First-principles data

Task: estimate the vdW-DF3-opt2 result for Ba₂BiInS₅ [Cmc2₁].
Answer: a 4.175 Å, b 18.301 Å and lattice parameter c 12.711 Å
As measured, it has a = 4.253, b = 18.252, c = 12.685 Å (293 K, diffraction, on the paper's own axes).

Q: What does HSEsol give for B1 silver bromide?
A: The a is 5.711 Å.
Experiment gives AgBr (Fm-3m) a = 5.76 Å.

Q: What does LDA give for γ-InSe [R3m]?
A: The a is 3.973 Å and the lattice parameter c is 24.388 Å.
In the lab, InSe (R3m) shows a = 4.001 Å (γ, single crystal).

Task: estimate the r²SCAN+rVV10 result for hcp cadmium.
Answer: a 2.948 Å and lattice parameter c 5.690 Å
Experimentally, it has a = 2.979, c = 5.618 Å (HCP).

Q: What does PBEsol give for gray tin (tin)?
A: The a is 6.539 Å.
In experiments on it, a = 6.491 Å (α, diamond, 298 K).

Q: What does PBE0 give for HfRh3 [Pm-3m]?
A: The a is 3.904 Å.
In experiments on it, a = 3.912 Å (experimental value quoted from earlier work).

Task: estimate the r²SCAN result for Ge₃Mo₅ [P6₃/mcm].
Answer: a 7.427 Å and lattice parameter c 5.122 Å

Q: What does rev-vdW-DF2 give for CuMnO₂ [C2/m]?
A: The a is 5.579 Å, the b is 2.869 Å, the lattice parameter c is 5.909 Å and the interaxial angle β is 103.71 deg.
Experiment gives it a = 5.592, b = 2.883, c = 5.892 Å (on the paper's own axes).

Q: What does MS2 give for pyrite iron disulfide [Pa3̄]?
A: The a is 5.429 Å.
In the lab, it shows a = 5.42 Å (C2 (pyrite type), diffraction).

Task: estimate the r²SCAN+D4 result for antifluorite sodium oxide.
Answer: a 5.488 Å
When it is measured, a = 5.56 Å (cF12).

Task: estimate the SCAN result for CdCs₂Ge₃S₈ [P2₁2₁2₁].
Answer: a 7.470 Å, b 12.833 Å and lattice parameter c 17.183 Å
In experiments on it, a = 7.419, b = 12.51, c = 17.084 Å (293 K, diffraction, on the paper's own axes).

Q: What does revPBE+D3 give for orthorhombic cesium lead bromide?
A: The a is 8.368 Å, the b is 11.860 Å and the lattice parameter c is 8.218 Å.
When it is measured, a = 5.874 Å (perovskite, on the paper's own axes).

Q: What does BLYP give for rock-salt lithium bromide [Fm3̄m]?
A: The a is 5.620 Å.
Measurements on it find a = 5.5 Å (rock-salt, powder X-ray diffraction).

Task: estimate the vdW-DF3-opt2 result for Cs₂Hg₃I₈ [Cm].
Answer: a 7.352 Å, b 21.809 Å, lattice parameter c 7.618 Å and interaxial angle β 110.52 deg

Q: What does BLYP give for chalcopyrite copper gallium sulfide?
A: The a is 5.484 Å and the lattice parameter c is 10.842 Å.
Measurements on it find a = 5.351, c = 10.478 Å (chalcopyrite, single crystal, 293 K, single-crystal X-ray diffraction).

Q: What does RPBE give for chalcopyrite manganese germanium diarsenide?
A: The a is 5.893 Å and the lattice parameter c is 11.300 Å.